## Au4In3Sb3 (space group P3m1), -1% biaxial strain in the (0001) plane
PBEsol results
mean atomic volume: 23 Å3/atom

## Mn3Fe7Ni2Pd2 (space group No. 99)
PBEsol results
remark: doubtful
near-Fermi-level density of states (DOS, window half-width ≈ 0.4 eV): 1.041 states/eV per atom
spin polarization near the Fermi level: -6.81 %
largest local magnetic moment (spin contribution): 2.718 μ_B

## Co4Au5 (space group I4/mmm)
r2SCAN results
remark: doubtful
spin polarization near the Fermi level: -63.93 %

## WVSi3C5 (space group P3m1)
PET-OMat-S (machine-learned potential) results
Voigt–Reuss–Hill shear modulus: 97.32 GPa
VRH-averaged elastic modulus E: 252.1 GPa
elastic constant C11: 362.2 GPa
elastic constant C12: 132.5 GPa
elastic constant C13: 104.6 GPa
elastic constant C33: 443.2 GPa

## CaTl2MoWO8 (space group No. 160)
PET-OMAD-S (machine-learned potential) results
remark: without LO-TO splitting
maximum zone-center phonon frequency (no LO-TO splitting): 948 cm^-1

## KMnCl3 (space group No. 221), at 4 GPa
r2SCAN results
mean atomic volume: 23 Å3/atom

## Ru6CoCu (space group No. 200), at the lattice parameters of Ru6CoAg
GAM results
near-Fermi-level density of states (DOS, window half-width ≈ 0.2 eV): 1.410 states/eV per atom
spin polarization near the Fermi level: 5.75 %
largest local magnetic moment (spin contribution): 1.979 μ_B

## Sr4MgSe5 (space group I4/mmm)
TPSS results
calculated band gap: 2.1 eV

## Co2Cu5Al (space group No. 166), +1.5% [0001] uniaxial strain, lateral dimensions fixed
PBEsol results
near-Fermi-level density of states (DOS, window half-width ≈ 0.2 eV): 0.628 states/eV per atom
spin polarization near the Fermi level: -44.74 %
largest local magnetic moment (spin contribution): 1.597 μ_B
E_strain: 2.342 meV/atom
uniaxial stress (tension positive): 4.281 GPa

## IrPt (space group No. 141)
HSE06 results
enthalpy of formation: 0.1 eV per atom

## La2Zn5Al3 (space group No. 115)
r2SCAN results
remark: doubtful
near-Fermi-level density of states (DOS, window half-width ≈ 0.2 eV): 0.366 states/eV per atom

## ZrWSnS6 (space group P3m1)
HSE06 results
remark: doubtful: it includes the strain energy of another functional's geometry
enthalpy of formation: -0.8 eV per atom

## rutile MgF2, (110) biaxial strain, ε = +1%
PBEsol results
E_strain: 1.663 meV/atom
direction-averaged in-plane stress σ_ip (positive for tension): 2.346 GPa

## B2 NiHf
r2SCAN results
elastic constant C44: 44.43 GPa
Poisson's ratio (Voigt–Reuss–Hill average): 0.380
polycrystalline longitudinal sound velocity: 4.189 km s⁻¹
speed of sound (shear waves, polycrystal): 1.844 km s⁻¹
θ_D from elastic constants: 247.0 K

## BaLa2Nb2O9 (space group No. 139)
HSE06 results
mean atomic volume: 14 Å3/atom

## NbV7C8 (space group No. 156)
r2SCAN results
enthalpy of formation: -0.1 eV per atom

## Mo4CrSi3 (space group No. 140), +1% equibiaxial strain in (100), other strain components zero
PBEsol results
calculated band gap: 0.0 eV

## ZnGaF5 (space group No. 71)
PBEsol+U results
hole effective mass m_h* harmonically averaged over directions: 1.753 m0

## Mg6CuGa2 (space group No. 189)
PBEsol results
enthalpy of formation: -0.1 eV per atom

## Mn2N (space group P-31m), spins 120° order
r2SCAN results
total magnetic moment per atom: 0.0 μ_B/atom

## LaRhSi2 (space group Cmcm), +1% uniaxial strain along [010]
PBEsol results
mean atomic volume: 19 Å3/atom

## Ir2Ni4Sn2C (space group P4/mmm)
SCAN+rVV10 results
near-Fermi-level density of states (DOS, window half-width ≈ 0.2 eV): 0.613 states/eV per atom

## β-PbO (space group Pbcm), at 1 GPa
HSEsol results
calculated lowest direct band-gap energy E_dir: 3.221 eV
experiment: PbO (P4/nmm) at ambient pressure: smallest direct gap 2.84 eV (300 K, optical absorption)

## BaPdPt2O6 (space group No. 65)
r2SCAN results
mean nearest-neighbour (NN) spacing: 2.083 Å
unit cell dimension a: 7.466 Å
cell parameter along the b axis: 10.68 Å
c lattice constant: 3.251 Å
mean bond length between the Ba site and its 8 nearest neighbours: 2.614 Å

## PtP (space group No. 166), (0001) biaxial strain, ε = -3%
r2SCAN results
out-of-plane strain ε_⊥ for the (0001) orientation: 12.53 %

## Pt5Cu (space group No. 123)
r2SCAN results
enthalpy of formation: -0.1 eV per atom

## Ca3La6BC2Ga3 (space group No. 12)
r2SCAN results
crystallographic density D_x: 4.883 g/cm³
mean nearest-neighbour (NN) spacing: 2.693 Å
unit cell dimension a: 12.41 Å
cell parameter along the b axis: 7.287 Å
c lattice constant: 9.008 Å
conventional-cell β: 90.17 deg

## LaReIn5 (space group No. 123)
LDA results
near-Fermi-level density of states (DOS, window half-width ≈ 0.2 eV): 0.519 states/eV per atom

## Ta2W4Mo (space group No. 166)
SCAN+rVV10 results
near-Fermi-level density of states (DOS, window half-width ≈ 0.2 eV): 0.384 states/eV per atom

## CaAuBi (space group P63/mmc)
rev-vdW-DF2 results
elastic constant C44: 14.52 GPa
Poisson's ratio (Voigt–Reuss–Hill average): 0.390
polycrystalline longitudinal sound velocity: 2.633 km s⁻¹
speed of sound (shear waves, polycrystal): 1.118 km s⁻¹
θ_D from elastic constants: 124.3 K

## Sr2Lu2O5 (space group P4/mmm)
r2SCAN results
calculated band gap: 2.8 eV

## SrSiO3 (space group No. 221), -1.5% equibiaxial strain in (001), other strain components zero
LDA results
calculated band gap: 3.6 eV